Computed values

## InAl₂As₃ in Cmc2₁, -0.75% strain applied along the [001] axis
GGA-PBEsol results
computed energy gap: 1.20 eV

## W₂NbHfSi₂ in Amm2
HISS results
computed energy gap: 0.00 eV

## C₂H₈ZnN₂O₄Te₂ in P2₁/c, under an applied pressure of 8 GPa
HSE results
computed energy gap: 2.94 eV

## Zr2Ag2Mg3Sn in Fmmm, on the lattice of Zr2Ag2In3Sn
vdW-DF-cx results
computed energy gap: 0.00 eV

## Mg2ZrPbO6 in R3, on the lattice of Mg2ZrSnO6
AM05 results
computed energy gap: 2.12 eV

## GaRhSrO₆ in P312
GGA-PBEsol results
computed energy gap: 0.00 eV

## cadmium tin arsenide (CdSnAs₂) in Ama2, (001) in-plane biaxial strain of +0.75%
HSE results
computed energy gap: 0.00 eV
experiment: unstrained CdSnAs2 (I-42d): band gap 0.26 eV

## calcium disulfide (CaS₂) in Pna2₁
MN12-SX results
computed energy gap: 3.42 eV

## Nb4Mn4Ni4Zn3Ga in P-43m
HSE results
computed energy gap: 0.00 eV

## Zn4P6N12O in I-43m
r²SCAN results
computed energy gap: 3.51 eV

## OsCoBa₂O₆ in P4/mmm, P4/mmm ordered phase, 33% dissimilar pairs
MVS results
computed energy gap: 0.00 eV

## C₆H₄S₄ in P-1
DSH results
computed energy gap: 3.87 eV